Calculated properties

## La6NiGe2 (space group P-62m, hexagonal)
r²SCAN results
atomic volume: 28 Å³ per atom

## Ti3Pd4As4 (space group I-42m, tetragonal)
r²SCAN results
atomic volume: 19 Å³ per atom

## Rb3Li2PuF9 (space group P-3m1)
r²SCAN results
atomic volume: 16 Å³ per atom

## NaMn(CN)3 (space group R-3, rhombohedral)
r²SCAN results
atomic volume: 15 Å³ per atom
experimental value: volume = 15.21 Å³/atom (300 K, diffraction)

## Ba6AsP3 (space group R3, rhombohedral)
r2SCAN+rVV10 results
atomic volume: 41 Å³ per atom

## ScRu (space group Imma, orthorhombic)
r²SCAN results
atomic volume: 17 Å³ per atom
experimental value: ScRu (Pm-3m): volume = 16.43 Å³/atom (diffraction)

## TaV2Mo3 (space group P4/mmm, tetragonal)
r²SCAN results
atomic volume: 15 Å³ per atom

## Cs4Ag2BiSb (space group Amm2, orthorhombic)
r2SCAN+rVV10 results
atomic volume: 42 Å³ per atom

## Cs3Pb2NpS6 (space group C2/m)
r2SCAN+rVV10 results
atomic volume: 31 Å³ per atom

## YCoGa5 (space group P4/mmm, tetragonal)
r²SCAN results
atomic volume: 17 Å³ per atom

## ZrAu5 (space group C2/m, monoclinic)
r²SCAN results
atomic volume: 18 Å³ per atom

## Li2PbThSe4 (space group P2/m, monoclinic)
r2SCAN+rVV10 results
atomic volume: 25 Å³ per atom